{"compound": "monoclinic CrMn2Cl6", "space_group": "C2/m", "method": "r²SCAN+rVV10", "volume [Å³/atom]": 22}
{"compound": "hexagonal Hf3PtCu2Zn3", "space_group": "P-62m", "method": "r2SCAN meta-GGA", "volume [Å³/atom]": 16}
{"compound": "PbO2", "space_group": "Pnma", "system": "+0.75% biaxial strain in the (010) plane", "method": "MACE-MPA-0 (machine-learned potential)", "volume [Å³/atom]": 14, "measured": "unstrained PbO2 (P42/mnm): volume 13.88 Å³/atom (diffraction)"}
{"compound": "La2Y2In2O", "space_group": "I4/mmm", "method": "HSE06 hybrid DFT", "volume [Å³/atom]": 27}
{"compound": "tetragonal PSO", "space_group": "I4/mmm", "method": "SevenNet-0 (machine-learned potential)", "volume [Å³/atom]": 11}
{"compound": "cubic carbon diselenide (CSe2)", "space_group": "Pa-3", "system": "at 3 GPa", "method": "rVV10", "volume [Å³/atom]": 24}
{"compound": "NaCl-type tin monotelluride", "system": "[001] axis strained uniaxially by -2.4%", "method": "HSE06 hybrid DFT", "volume [Å³/atom]": 32, "measured": "unstrained SnTe (Fm-3m): volume 31.11 Å³/atom (diffraction)"}
{"compound": "tetragonal Au4Cu3In", "space_group": "I4/mmm", "system": "[100] axis strained uniaxially by +1.6%", "method": "DFT (PBEsol)", "volume [Å³/atom]": 15}
{"compound": "C4H4TlI3N2", "space_group": "P-1", "method": "r²SCAN+D3(BJ)", "volume [Å³/atom]": 21}
{"compound": "dimorphite (tetraarsenic trisulfide)", "system": "-0.5% (001) biaxial strain", "method": "SevenNet-0+D3(BJ) (machine-learned potential)", "remark": "doubtful: it relaxed to a cell whose proportions differ from the given one's by over 8%", "volume [Å³/atom]": 24, "measured": "unstrained As4S3 (Pnma): volume 26.28 Å³/atom (diffraction)"}
{"compound": "cubic MoCu3", "space_group": "Pm-3n", "method": "r2SCAN meta-GGA", "volume [Å³/atom]": 13}
{"compound": "trigonal SrPdPO6", "space_group": "P312", "method": "DFT (PBEsol)", "volume [Å³/atom]": 12}